Calculated properties

crystal, space group, theory, average volume per atom [Å³ per atom], experimental value
tetragonal MgMn2O4 (magnesium manganite), I41/a, r²SCAN+U, 10.8, MgMn2O4 (I41/amd): volume = 10.88 Å³/atom (diffraction)
tetragonal BaAg2C4, P4/mmm, r²SCAN+rVV10, 25.4, -
tetragonal K4Mn2SiAs4, I-42m, r²SCAN+rVV10, 26.5, -
monoclinic NaVH4, P21/m, DFT (r2SCAN), 8.0, -
orthorhombic PBr3 (phosphorus tribromide), Pnma, r²SCAN+D4, 32.9, -
orthorhombic Cu2Si2PN5, Cmc21, DFT (r2SCAN), 9.9, -
tetragonal W2MoS, P4/nmm, r²SCAN+rVV10, 16.2, -
orthorhombic TaSe2 (tantalum diselenide), Pnma, DFT (PBE), 19.6, TaSe2 (P63/mmc): volume = 21.67 Å³/atom (diffraction)
pyrite-type rhodium ditelluride, -, r²SCAN+rVV10, 22.6, volume = 22.27 Å³/atom (diffraction)
orthorhombic Li2BeS2, Fdd2, r²SCANh, 15.2, -
rhombohedral BC4, R-3m, DFT (PBE), 6.1, -
anti-K2NiF4-type Sr4Sb2O, -, DFT (r2SCAN), 30.6, -